Simulation summary

When cesium silver antimony chloride double perovskite (+1.5% biaxial strain in the (001) plane) is calculated with HSE06@PBE, the calculated min. direct gap is 3.273 eV.

When strontium chloride (Pnnm) is calculated with MS2, the formation energy from the elements is -2.60 eV per atom. In experiments on SrCl2 (Fm-3m), the formation enthalpy is -828.4 kJ/mol (298 K).

We ran PBE+D3(BJ) on GeMoP2F4 (Amm2) and found that its me* is 1.71 mₑ.

We ran GFN1-xTB (tight binding) on HfGeSi4N8 (I-4) (+1.5% uniaxial strain along [001]) and found that its calculated Eg is 2.16 eV.

When Cu4AuAgSn4 (Pm) is calculated with vdW-DF-cx (remark: doubtful: it includes the strain energy of another functional's geometry), the formation energy from the elements is 0.02 eV per atom.

We ran r2SCAN+D3(BJ) on ordered MgS0.5Se0.5 (P3m1) and found that its calculated min. direct gap is 3.313 eV.

When Ga4TeSe2S (P3m1) is calculated with PBE+D3, the formation energy from the elements is -0.56 eV per atom.

We ran GFN1-xTB (tight binding) on HfTi5N6 (C2/m) (+1.6% biaxial strain in the (010) plane) and found that its mean atomic volume is 9.5 Å³ per atom.

When Tl2Ga2SbBi3 (Pm) (-3.6% biaxial strain in the (001) plane, other dimensions held) is calculated with PBEsol (remark: doubtful), the strain energy per atom is 25.66 meV per atom.

We ran r2SCAN0 on Rb2Mg8YLuSb8 (C2/m) (+2% biaxial strain in the (001) plane) and found that its calculated Eg is 1.79 eV.

We ran SevenNet-0 (machine-learned potential) on La2WMoN6 (Pmm2) (at 10 GPa) and found that its mean atomic volume is 12.7 Å³ per atom.

When stage-2 LiC12 (-1.2% uniaxial strain along [1-100]) is calculated with vdW-DF-C09, the calculated Eg is 0.00 eV. As measured, unstrained LiC12 (P6/mmm) has a band gap of 0 eV (a metal, no gap).

We ran MACE-MPA-0 (machine-learned potential) on LiAu7O4 (C2/m) and found that its bulk modulus is 70 GPa.

We ran SCAN on ZrTaNb2N4 (R-3m) and found that its near-Fermi-level density of states (DOS, window half-width ≈ 0.2 eV) is 0.380 states/eV per atom.

When Mo2Se3Te (P3m1) (-1.2% biaxial strain in the (0001) plane) is calculated with HSE06@PBE, the calculated min. direct gap is 1.518 eV. Experimentally, Mo2Se3Te (alloy, P63/mmc) has an optical gap of 1.42 eV (1 layer, photoluminescence peak).

We ran optB88-vdW on Sn2ZnSe3 (I4/mmm) and found that its near-Fermi-level density of states (DOS, window half-width ≈ 0.2 eV) is 0.073 states/eV per atom.

We ran LDA on tin tetrabromide (P21/c) (remark: doubtful) and found that its hole effective mass mh* harmonically averaged over directions is 2.173 mₑ.

When Hf2ZrO6 (I4/mmm) (at 12 GPa) is calculated with r²SCAN, the me* is 0.97 mₑ.

We ran HSEsol on TeSe5 (P1) (remark: doubtful: it includes the strain energy of another functional's geometry) and found that its energy relative to the C2 ordering with 33% unlike pairs is -5.854 meV per atom.

We ran rSCAN on iron(II) telluride (Cmcm) and found that its near-Fermi-level density of states (DOS, window half-width ≈ 0.4 eV) is 0.703 states/eV per atom and its largest atomic spin magnetic moment is 2.158 μ_B. Measurements on FeTe (P4/nmm) find an ordered moment of 2 μB (for Fe, approximate value, slight excess Fe, neutron diffraction).

We ran r²SCAN on a sheet of SbInSeTe2 (remark: doubtful: it includes the strain energy of another functional's geometry) and found that its formation energy from the elements is -0.31 eV per atom.

We ran r²SCAN on tellurium (P3121) (remark: without LO-TO splitting) and found that its highest-frequency Γ mode without LO–TO splitting is 141 1/cm. As measured, Te (P3121) has a highest zone-centre phonon of 140 cm⁻¹ (trigonal, 300 K, Raman scattering).

When beta-titanium is calculated with MACE-MPA-0 (machine-learned potential), the mean atomic volume is 17.0 Å³ per atom. As measured, it has a volume of 17.68 Å³/atom (298 K, diffraction).

We ran PBE on CrTi6C4Si (P-6m2) and found that its net spin moment is 0.17 μB per atom.